DFT results

Within DFT-HSE06, HgCr2O4 in Fd-3m is found to have a largest site-resolved magnetic moment of 2.50 Bohr magnetons, a magnetization of 0.86 T and an energy of the lowest non-ferromagnetic order relative to the ferromagnetic state of 0.0 meV per magnetic atom. In experiments on it, the ordered moment is 1.74 μB (for Cr, assuming a single magnetic phase, at a low temperature, by neutron diffraction, on a polycrystal).

GdPtIn in P-62m was studied in DFT-PBE, where its largest site-resolved magnetic moment equals 6.98 Bohr magnetons, its magnetization equals 0.00 T, its magnitude of the spin polarisation P at the Fermi energy equals 0.0 % and its energy of the lowest non-ferromagnetic order relative to the ferromagnetic state equals -4 meV per magnetic atom.

Within DFT-PBE, Ba4Fe3ZrO12 in Im-3 is found to have a largest site-resolved magnetic moment of 2.83 Bohr magnetons, a magnetization of 0.52 T and an energy of the lowest non-ferromagnetic order relative to the ferromagnetic state of 27 meV per magnetic atom.

NiCo2Ti in Cmcm was studied in DFT-r2SCAN, where its largest site-resolved magnetic moment equals 1.52 Bohr magnetons, its magnetization equals 0.56 T, its magnitude of the spin polarisation P at the Fermi energy equals 62 % and its energy of the lowest non-ferromagnetic order relative to the ferromagnetic state equals 5 meV per magnetic atom.

VNiF6 in R-3 was studied in r²SCAN+U, where its largest site-resolved magnetic moment equals 1.75 Bohr magnetons, its magnetization equals 0.00 T and its energy of the lowest non-ferromagnetic order relative to the ferromagnetic state equals -8.1 meV per magnetic atom.

Be2AcYbSi2 in P63/mmc was studied in DFT-r2SCAN, where its largest site-resolved magnetic moment equals 0.36 Bohr magnetons, its magnetization equals 0.00 T, its magnitude of the spin polarisation P at the Fermi energy equals 0.0 % and its energy of the lowest non-ferromagnetic order relative to the ferromagnetic state equals -9 meV per magnetic atom.

Within DFT-r2SCAN, GaInCeH in P3m1 is found to have a largest site-resolved magnetic moment of 0.98 Bohr magnetons, a magnetization of 0.15 T, a magnitude of the spin polarisation P at the Fermi energy of 7 % and an energy of the lowest non-ferromagnetic order relative to the ferromagnetic state of -1 meV per magnetic atom.

Co2Na2O5 in Ccc2 was studied in DFT-r2SCAN, where its largest site-resolved magnetic moment equals 2.68 Bohr magnetons, its magnetization equals 0.00 T and its energy of the lowest non-ferromagnetic order relative to the ferromagnetic state equals -574 meV per magnetic atom.

Within DFT-HSE06, CuPbO2 in Imma is found to have a largest site-resolved magnetic moment of 0.70 Bohr magnetons, a magnetization of 0.00 T and an energy of the lowest non-ferromagnetic order relative to the ferromagnetic state of -42 meV per magnetic atom.

Within r²SCAN+rVV10, FeNiS in Cmcm is found to have a largest site-resolved magnetic moment of 2.97 Bohr magnetons, a magnetization of 0.00 T, a magnitude of the spin polarisation P at the Fermi energy of 0.0 % and an energy of the lowest non-ferromagnetic order relative to the ferromagnetic state of -31 meV per magnetic atom.

Within DFT-r2SCAN, IrFe2Ta in F-43m is found to have a largest site-resolved magnetic moment of 3.26 Bohr magnetons, a magnetization of 1.15 T, a magnitude of the spin polarisation P at the Fermi energy of 2 % and an energy of the lowest non-ferromagnetic order relative to the ferromagnetic state of 125.6 meV per magnetic atom.

Within r²SCAN+U, Co2LiTeO6 in Fdd2 (remark: the magnetic order is undecided) is found to have a largest site-resolved magnetic moment of 2.60 Bohr magnetons, a magnetization of 0.33 T and an energy of the lowest non-ferromagnetic order relative to the ferromagnetic state of 0.0 meV per magnetic atom.

LaThSb in P4/nmm was studied in r²SCAN+rVV10 (remark: the magnetic order is undecided), where its largest site-resolved magnetic moment equals 0.10 Bohr magnetons, its magnetization equals 0.03 T, its magnitude of the spin polarisation P at the Fermi energy equals 41 % and its energy of the lowest non-ferromagnetic order relative to the ferromagnetic state equals 1.2 meV per magnetic atom.

Within DFT-r2SCAN, Fe3Mn2ZrP3 in Amm2 is found to have a largest site-resolved magnetic moment of 3.48 Bohr magnetons, a magnetization of 0.00 T and a magnitude of the spin polarisation P at the Fermi energy of 0.0 %.

SnZnNi6 in P-6m2 was studied in DFT-r2SCAN, where its largest site-resolved magnetic moment equals 0.34 Bohr magnetons and its magnitude of the spin polarisation P at the Fermi energy equals 66 %.

Ni2BaF6 in Pnma was studied in r²SCAN+U, where its largest site-resolved magnetic moment equals 1.74 Bohr magnetons, its magnetization equals 0.00 T and its energy of the lowest non-ferromagnetic order relative to the ferromagnetic state equals -27 meV per magnetic atom.